DFT results

## In6AlAs7 (I-4m2)
SevenNet-0 (machine-learned potential) results
bulk modulus: 44 GPa

## Ti2ZrCN2 (#156), +2% uniaxial strain along [1-100]
r²SCAN results
volume: 10.8 Å³/atom

## CuFe2Se4 (Fd-3m)
DFT-LDA results
calculated band gap: 0.00 eV

## Na6ZnSn2 (#12)
DFT-LDA results
volume: 25.7 Å³/atom
expt.: volume = 28.26 Å³/atom (293 K, diffraction)

## SbBN2 (#187)
SCAN results
density of states within about 0.2 eV of the Fermi level: 0.382 states/eV per atom

## RuRh (P2/m), +2.25% biaxial strain in the (010) plane
DFT-LDA results
remark: doubtful: it includes the strain energy of another functional's geometry
energy relative to the unstrained cell: 67.79 meV/atom

## ZrSn3O6 (#123)
GGA-PBE results
calculated smallest direct gap: 1.790 eV

## WTiS2Se2 (#156)
rev-vdW-DF2 results
elastic constant C33: 50.09 GPa
elastic constant C44: 10.76 GPa
Poisson's ratio (Hill average): 0.259